compound	symmetry	case	measured	method	remark	result
GePtZr	Pnma	biaxially strained by -0.5% in the (001) plane	unstrained GePtZr (Pnma): volume 16.91 Å³/atom (295 K, diffraction)	PET-OMat-S (machine-learned potential)	-	atomic volume 17 Å³ per atom
Ag$_2$BaGa$_3$	P6/mmm	-	-	r²SCAN	-	calculated bandgap energy 0.0 eV
InAl3N2As2	Cm	at 6 GPa	-	r²SCAN	doubtful: the average over energy may be far from the value at the Fermi level itself, and can even change the other way	average DOS within approximately ±0.2 eV of the Fermi level 0.036 states/eV per atom
GaIn$_3$P$_4$	Amm2	-	-	PBEsol	-	hole effective mass (harmonic mean over directions) 0.141 m₀
C$_3$NH$_5$Br	-	ultrathin sheet	-	HSEsol	-	ionization energy 7.4 eV
RbPbP	P63mc	on the lattice of RbPbAs	-	r²SCAN	-	calculated direct gap E$_g$,dir 0.914 eV
AsGaIn$_3$Sb$_3$	Pm	-	-	PBEsol	-	atomic volume 31 Å³ per atom
Hf$_2$N$_5$Ru$_3$	I4/mmm	-	-	PBEsol	-	average DOS within approximately ±0.2 eV of the Fermi level 0.609 states/eV per atom; spin polarisation near the Fermi level 3.57 %
C$_5$MoSi$_3$Ta	P3m1	-	-	RPA@r2SCAN	-	ΔH$_f$ 0.0 eV/atom
C$_{10}$H$_{16}$N$_2$O$_8$Pd	P1	pressurized to 1.5 GPa	-	HSE06	-	calculated bandgap energy 4.4 eV
SiTe	C2	+1% uniaxial strain parallel to [100]	unstrained SiTe (amorphous): optical gap 1.24 eV (mobility edge to mobility edge transition, pump-probe reflectivity)	HISS	-	calculated bandgap energy 1.0 eV
hcp Cd	-	-	band gap 0 eV (a metal, no gap)	optB88-vdW	doubtful: it relaxed to a cell whose proportions differ from the given one's by over 8%	calculated bandgap energy 0.0 eV
Ce$_2$MoO$_6$	I$\bar{4}$2m	-	-	PET-OMat-S (machine-learned potential)	-	G$_{VRH}$ 17.31 GPa; E$_{VRH}$ 48.79 GPa; c$_{11}$ 105.7 GPa; c$_{12}$ 69.76 GPa; c$_{13}$ 79.76 GPa; c$_{33}$ 164.7 GPa
AuLaO$_8$SSe	P3m1	-	-	GW (G0W0 from r2SCAN)	-	calculated direct gap E$_g$,dir 4.157 eV
UPt2Si2	I4/mmm	-	UPt2Si2 (P4/nmm): volume 17.07 Å³/atom (diffraction)	MACE-MPA-0 (machine-learned potential)	-	atomic volume 17 Å³ per atom
AsCu$_3$Te$_4$	I$\bar{4}$2m	-	-	PBEsol	-	ΔH$_f$ 0.0 eV/atom
O$_6$TeW	P3	-	-	MACE-MPA-0 (machine-learned potential)	-	transverse acoustic velocity v$_T$ in polycrystalline form 3.675 km/s; θ$_D$ from elastic constants 511.0 K
Cu$_2$MnSe$_4$Y	I$\bar{4}$2m	-	-	LDA	-	total magnetic moment per atom 0.5 Bohr magnetons per atom
B$_2$BaO$_7$Sc$_2$	Cmcm	-	-	r2SCAN-L	doubtful: it includes the strain energy of another functional's geometry	ΔH$_f$ -3.1 eV/atom
C12H14Cl4N4O2Pt	P-1	at 4.5 GPa	C12H14Cl4N4O2Pt (P-1): a = 6.889, b = 7.707, c = 8.203 Å (single crystal, 173 K, single-crystal X-ray diffraction, on the paper's own axes)	r2SCAN+D3(BJ)	-	unit cell dimension a 6.632 Å; lattice parameter b 6.865 Å; unit-cell parameter c 7.854 Å; density 2.825 g cm⁻³; ⟨d$_{NN}$⟩ 1.256 Å; shortest center-to-vertex distance in the N coordination polyhedron 1.010 Å
BrRhTe	P3m1	-	-	vdW-DF	-	atomic volume 28 Å³ per atom
C$_4$N$_4$NiZn	P4$_2$/mcm	pressurized to 3 GPa	C4N4NiZn (P42/mcm) at ambient pressure: a = 5.263, c = 12.987 Å (single crystal, 300 K, single-crystal X-ray diffraction)	r²SCAN	-	unit cell dimension a 4.823 Å; unit-cell parameter c 13.86 Å; density 2.350 g cm⁻³; ⟨d$_{NN}$⟩ 1.300 Å
C$_3$Ge$_4$Mo$_6$Pb	R3m	-	-	r²SCAN	-	density 8.466 g cm⁻³; ⟨d$_{NN}$⟩ 2.304 Å; unit cell dimension a 3.018 Å; unit-cell parameter c 82.75 Å; mean first-shell distance at the Mo site 2.432 Å
Ag3GeS4	Pmn21	+2% uniaxial strain along [001]	-	PET-MAD-S 1.6 (machine-learned potential)	-	atomic volume 23 Å³ per atom